{"compound": "La2CeO4S", "space_group": "R-3m", "method": "PBEsol, at 300 K with vibrations", "finite-temperature volume V at 300 K (DFT-PBEsol, vibrations included) [Å^3/atom]": 17.06}
{"compound": "soda niter (NaNO3)", "method": "r²SCAN", "V/N [Å^3/atom]": 12.1, "observed": "volume = 12.69 Å³/atom (diffraction)"}
{"compound": "Sr3H12B2", "space_group": "C2/m, No. 12", "method": "r²SCAN", "ΔE_f [eV atom⁻¹]": -0.51}
{"compound": "CuAcSi", "space_group": "P63/mmc, No. 194", "system": "(10-13) face", "method": "r²SCAN", "specific surface energy [J/m2]": 1.18}
{"compound": "Sr2BaS3", "space_group": "I4/mmm, No. 139", "method": "r²SCAN", "mass per unit volume [g/cm³]": 3.83, "energy above the convex hull of competing phases [meV/atom]": 27, "cohesion energy [eV atom⁻¹]": 4.84}
{"compound": "NiScY", "space_group": "P-62m, No. 189", "method": "BEEF-vdW", "net spin moment [μB per atom]": 0.00}
{"compound": "Pd2Mg2Ac", "space_group": "P-3m1, No. 164", "method": "r²SCAN", "V/N [Å^3/atom]": 24.6}
{"compound": "GaAs grown in a hydrogen ambient (10^−1 bar, 475 °C, anion share 0.33) with Zn at a doping level of 10^18.3 cm⁻³ and given a post-growth anneal at 475 °C", "method": "VASP (PBEsol with hybrid band edges)", "log₁₀(p/cm⁻³)": 18.30, "acceptor ionisation energy [eV]": 0.0223, "base-10 logarithm of the compensating charge per cubic centimeter": 13.53, "supersaturation (μ − μ_sat) [eV]": -0.120}
{"compound": "In2O3: In2O3 with 4 F added and 1 O removed, in charge state −1, structure 29b94b", "method": "r²SCAN", "energy relative to the starting structure [eV]": -0.21}
{"compound": "Hg4Se3S5O28", "space_group": "P1", "method": "HSE06+D3", "calculated energy band gap [eV]": 4.02}
{"compound": "GaTmO3", "space_group": "P63cm, No. 185", "method": "r2SCAN, with faces that a learned potential relaxed and DFT didn't", "5 nm particle formation energy from slabs optimized with a machine learning potential rather than DFT [eV atom⁻¹]": -2.943}
{"compound": "Cs3Rh4Zn2As6", "space_group": "I4/mmm", "method": "r2SCAN+rVV10", "V/N [Å^3/atom]": 24.0}
{"compound": "Sc2CuTlSe4", "space_group": "R3m, No. 160", "method": "r²SCAN", "mass per unit volume [g/cm³]": 5.89, "cohesion energy [eV atom⁻¹]": 4.38}
{"compound": "TlCsF2", "space_group": "Pmmn, No. 59", "method": "r2SCAN+rVV10", "ΔE_f [eV atom⁻¹]": -2.37}
{"compound": "UPaAs4", "space_group": "P21/m, No. 11", "method": "r²SCAN", "ΔE_f [eV atom⁻¹]": -0.98}
{"compound": "BiSbTe3", "space_group": "R3m, No. 160", "method": "r2SCAN+rVV10", "mass per unit volume [g/cm³]": 6.98, "energy above the convex hull of competing phases [meV/atom]": 2, "cohesion energy [eV atom⁻¹]": 2.77}
{"compound": "Cu2CsBr3", "space_group": "Cmcm, No. 63", "system": "ion: Cu, by: vacancy", "method": "the learned potential PET-MAD (on structures that it relaxed and DFT didn't)", "vacancy-mediated Cu migration barrier (MLIP) [eV]": 0.10}
{"compound": "LaGeAs", "space_group": "P21/m, No. 11", "system": "spin polarization neglected", "method": "r²SCAN", "V/N [Å^3/atom]": 25.5}
{"compound": "AuPtLa2", "space_group": "Fm-3m, No. 225", "method": "r2SCAN+rVV10", "calculated energy band gap [eV]": 0.00}
{"compound": "Re2YBC", "space_group": "Cmcm, No. 63", "method": "r²SCAN", "V/N [Å^3/atom]": 13.7}
{"compound": "GeS2", "space_group": "P42/nmc, No. 137", "method": "r2SCAN+D4", "mass per unit volume [g/cm³]": 3.39, "energy above the convex hull of competing phases [meV/atom]": 29, "observed": "GeS2 (orthorhombic, Fdd2): density = 2.94 g/cm³ (287 K)"}
{"compound": "sulvanite VCu3S4", "method": "HSE06", "calculated energy band gap [eV]": 2.03, "observed": "optical gap = 1.3 eV (at an unstated temperature, by infrared absorption)"}
{"compound": "Ga2MgS4", "space_group": "I-4, No. 82", "method": "HSE06", "calculated smallest valence-to-conduction band separation at the same k-point [eV]": 3.91}
{"compound": "Sn2BaN2", "space_group": "P-3m1, No. 164", "system": "(0001) face", "method": "r2SCAN+rVV10", "specific surface energy [J/m2]": 0.20}
{"compound": "BiK3O4", "space_group": "P2/c, No. 13", "system": "H interstitial (H_i)", "method": "the study of a defect (r2SCAN+rVV10, against HSE06's band edges, with one trapped carrier's self-interaction removed)", "E_form (mid-gap Fermi level, growth conditions favoring the defect) [eV]": -0.06}
{"compound": "1.1 µm layer of doped (1 × 10¹⁵/cm³) Al3InAs4", "method": "PBEsol", "ΔE_f relative to the binaries [meV/atom]": 8.6}
{"compound": "RePaO6", "space_group": "Fd-3m, No. 227", "method": "r²SCAN", "calculated energy band gap [eV]": 2.99}
{"compound": "RuSc2", "space_group": "I4/mmm, No. 139", "method": "PBE", "mass per unit volume [g/cm³]": 5.29, "cohesion energy [eV atom⁻¹]": 5.47, "DOS at the Fermi level [per eV per atom]": 0.22}
{"compound": "CuScGe", "space_group": "P-62m, No. 189", "system": "(11-21) face", "method": "r²SCAN", "remark": "on the CuGe side of (11−21), nearest to Cu and Sc", "energy of dissociatively adsorbed CH4 with adjacent fragments, using the r²SCAN functional [eV]": 0.28}
{"compound": "VTiN2", "space_group": "P63/mmc, No. 194", "system": "(10-12) face", "method": "r²SCAN", "WF [eV]": 4.16}
{"compound": "TiInSBr5", "space_group": "Pc, No. 7", "method": "r2SCAN+rVV10", "mass per unit volume [g/cm³]": 4.35, "energy above the convex hull of competing phases [meV/atom]": 30, "cohesion energy [eV atom⁻¹]": 3.43}
{"compound": "CuKrI", "space_group": "P4/nmm", "method": "r2SCAN+rVV10", "calculated smallest valence-to-conduction band separation at the same k-point [eV]": 2.60}